First-principles data

compound  symmetry  case  method  workfunction [eV]  lab value
TaSe2  R-3m  (0001) surface, ending in Se over Ta  r²SCAN+rVV10  4.8  TaSe2 (P63/mmc): work function = 5.5 eV (film, 4 layers, in-situ ultraviolet photoemission)
In3Se2S2  C2/m  (201) surface, ending in half a plane of In over Se  r²SCAN+rVV10  4.5  -
beta-Zr  Im-3m  (110) surface, ending in Zr over Zr  r²SCAN  4.2  Zr (β (bcc), Im-3m): work function = 4 eV (polycrystal)
AgInSbS4(1 0 3) slab  Imma, #74  2 S (out of 3 S) termination above S  r²SCAN  5.7  -
La9Al3O2(10-10) slab  P-3m1, #164  2 La termination above LaAlO, 2 La and LaAlO  r²SCAN  2.8  -
Sr2Pt3In4(21-30) slab  P-62m, #189  Sr2Pt termination above Pt  r²SCAN  3.2  -
LaMgRh(0 0 1) slab  Pnma, #62  LaMgRh termination above Mg  r²SCAN  2.8  -
WAl12(1 1 0) slab  Im-3, #204  2 Al termination above 2 Al and Al  r²SCAN  4.0  -